DFT results

| Formula | Space group | System | Theory | Result | experimental value |
|---|---|---|---|---|---|
| HgV2P4O14 | P-1 | -1% biaxial strain in the (010) plane | r2SCAN | a-axis length 4.782 Å; cell length b 6.992 Å; c 7.965 Å; crystal density 4.250 g/cm^3; mean nearest-neighbour distance 1.589 Å; shortest V–neighbor distance in the first coordination shell 1.929 Å | HgV2P4O14 (P-1): a = 4.848, b = 6.892, c = 8.077 Å (single crystal, single-crystal X-ray diffraction, on the paper's own axes) |
| half-Heusler TiNiSi | - | -2.4% biaxial strain in the (110) plane | PBEsol | theoretical energy gap 0.66 eV | - |
| B2 TaRu | Pm-3m | - | PET-MAD-S 1.6 (machine-learned potential) | average volume per atom 15.7 Å^3/atom | volume = 16.19 Å³/atom (diffraction) |
| CrMoO6 | P4/mmm | - | PBEsol | a-axis length 3.708 Å; c 7.353 Å; crystal density 4.008 g/cm^3; mean nearest-neighbour distance 1.827 Å | - |
| ordered GaTe0.5Se0.25S0.25 | Cm | - | PBE+D3(BJ) | isotropic aggregate VS 1.853 km s⁻¹; θD^el 205.7 K | - |
| SnSi7 | P-43m | +1.5% uniaxial strain along [110], other dimensions held | HSE06@PBE | theoretical energy gap 0.69 eV | - |
| InTe3 | R3m | - | PBEsol+SOC | theoretical energy gap 0.00 eV | - |
| MoGeSi | Pmc21 | - | PET-OMAD-S (machine-learned potential) | average volume per atom 14.7 Å^3/atom | - |